Formula & Symmetry & Theory & Remark & Result & lab value \\
\hline
I41/amd Sn(110) on C2/c Y2SiO5(11-1), fit 2 & - & r2SCAN+rVV10 & - & smallest cross-interface atomic separation 2.13 angstrom; interface dipole 1.36 eV & - \\
tetragonal NbPd$_3$ (112)/orthorhombic Si$_2$N$_2$O (100) interface & - & r2SCAN+rVV10 with HSE06 band edges & this method failed a lab check: a barrier's change between two metals on one substrate & barrier height Φ$_{Bn}$ 4.07 eV; barrier height Φ$_{Bp}$ 2.59 eV & - \\
Ca$_2$AsI & R-3m & r2SCAN+rVV10 & - & cell volume per atom 30.4 Å3/atom & volume = 31.10 Å³/atom (diffraction) \\
1L-GaSe/1L-HfS$_3$ & - & r2SCAN+rVV10 with HSE06 band edges & this method failed a lab check: barrier for holes & VBO (HfS$_3$ − GaSe) -0.218 eV & - \\
tetragonal Ir$_3$Si (110)/cubic AlAs (110) interface & - & r2SCAN+rVV10 with HSE06 band edges & this method failed a lab check: a barrier's change between two metals on one substrate & barrier height Φ$_{Bn}$ 1.14 eV; barrier height Φ$_{Bp}$ 0.842 eV & - \\
orthorhombic CuSe$_2$ (101)/rhombohedral LaCuO$_3$ (01-12), lattice match 2 & - & r2SCAN+rVV10 & - & interfacial work of separation 1.11 J/m^2; smallest cross-interface atomic separation 1.76 angstrom; work function of CuSe$_2$ minus that of LaCuO$_3$ -1.25 eV & - \\
AlGaN (25% Al)/AlN heterojunction, strained to Al$_{0.25}$Ga$_{0.75}$N (0001) & - & HSE06+SOC & - & CBO (AlN − Al$_{0.25}$Ga$_{0.75}$N) 1.09 eV; computed bandgap of Al$_{0.25}$Ga$_{0.75}$N 3.77 eV; computed bandgap of AlN 5.22 eV & - \\
cubic SrPd$_2$ (111)/orthorhombic Ca$_2$SnO$_4$ (010) & - & r2SCAN+rVV10 & this method failed a lab check: work of separation & interfacial work of separation 2.06 J/m^2 & - \\